DFT results

Crystal; Space group; Theory; Remark; Highest-frequency Γ mode without LO–TO splitting [cm^-1]; experimental value
CsK2ScP2O8; No. 164; r2SCAN; without LO-TO splitting; 1160; -
SnMn2ZnO6; No. 146; r²SCAN+U; without LO-TO splitting; 619; -
β′-molybdenum trioxide; No. 14; r2SCAN; without LO-TO splitting; 1029; MoO3 (α, orthorhombic, Pnma): highest zone-centre phonon 995 cm⁻¹ (powder, Raman-active modes only, Raman scattering)
copper(I) dicyanamide; No. 63; r²SCAN+rVV10; without LO-TO splitting; 2397; highest zone-centre phonon 2294 cm⁻¹ (powder, Raman and infrared spectroscopy)
Ir2CaO6; No. 162; r2SCAN; without LO-TO splitting; 683; -
henmilite (Ca2CuB2O12H12); No. 2; r2SCAN; "has imaginary modes; without LO-TO splitting"; 3798; -
Zn3Ga2Cr12S24; I-4m2; r2SCAN; without LO-TO splitting; 389; -
Mn2PdO6; P-31m; r²SCAN+U+rVV10; without LO-TO splitting; 602; -